At the DFT (PBEsol) level, La2Pt4ZnAg3 (space group C222) (-1% equibiaxial strain in (100)) shows a volume of 19.7 Å³ per atom.
According to r2SCAN+D3(BJ), In2Sb2S3Se3 (space group R3m) has a volume of 24.8 Å³ per atom.
At the PBEsol0 level, Mg2BN2Cl (space group C2/c) shows a volume of 14.6 Å³ per atom. Experiment gives Mg2BN2Cl (Pbca) a volume of 14.26 Å³/atom (diffraction).
According to HISS+SOC, InAl4N2P3 (space group R3m) (+2% equibiaxial strain in (10-10)) has a volume of 17.4 Å³ per atom.
According to PBEsol+D3(BJ), Na3AuO (space group Pm-3m) (+3% equibiaxial strain in (001)) has a volume of 18.6 Å³ per atom.
According to MACE-MPA-0 (machine-learned potential), Ta4Mo (space group R-3m) has a volume of 17.6 Å³ per atom.
At the DFT-LDA level, WRuSi2 (space group P-6m2) shows a volume of 14.0 Å³ per atom.
According to r2SCAN+rVV10, Mo3Te2SSe3 (space group Cm) has a volume of 22.0 Å³ per atom.
According to revPBE0, Ag2CuAsS4 (space group I-4) has a volume of 21.8 Å³ per atom.
At the PET-OMAD-S (machine-learned potential) level, MgSnPbTe3 (space group Imm2) shows a volume of 30.2 Å³ per atom.
According to vdW-DF-cx, Sc2Zn (space group Cmcm) has a volume of 19.7 Å³ per atom.
According to DFT-LDA, LiPdGa2 (space group Fm-3m) has a volume of 13.7 Å³ per atom. Experimentally, it has a volume of 13.87 Å³/atom (diffraction).